Simulation summary

[r2SCAN+D3(BJ)] C5H9F4Hg2NO2 [P1, No. 1]: V/N = 10.3 A^3/atom
[PET-MAD-S 1.6+D3(BJ) (machine-learned potential)] C17H15NO4 [P1, No. 1], -2% biaxial strain parallel to (001): V/N = 9.3 A^3/atom; vs observed: unstrained C17H15NO4 (P1): volume 10.02 Å³/atom (293 K, diffraction)
[r2SCAN+D3(BJ)] Ti3ZrS3Se5 [Cm, No. 8], pressurized to 2 GPa: V/N = 20.7 A^3/atom
[SevenNet-l3i5 (machine-learned potential)] Pt2Si3 [P6_3/mmc, No. 194], +3% biaxial strain parallel to (10-10): V/N = 16.4 A^3/atom